DFT results

Within r²SCAN, Au2CaO8Zr3 (P-3m1) is found to have a volume of 13.6 Å³/atom.
Within r²SCAN, BaBiNa (P-62m) is found to have a volume of 37.2 Å³/atom. In the lab, it shows a volume of 36.16 Å³/atom (diffraction).
Ag15Be8CuGe8O32 (C2) was studied in HSE06, where its volume equals 11.8 Å³/atom.
Within r²SCAN, Ge2Pt5Sr (Immm) is found to have a volume of 17.7 Å³/atom.
CaW3N6 (P63/mcm) was studied in r²SCAN, where its volume equals 13.3 Å³/atom.
Within r²SCAN, Mg12O11 (P4/mmm) is found to have a volume of 9.8 Å³/atom.
BaNa6O20Ti8 (R-3) was studied in r2SCAN+U, where its volume equals 12.0 Å³/atom.
Co3Ge3KLa (P4/nmm) was studied in PBEsol, where its volume equals 20.4 Å³/atom.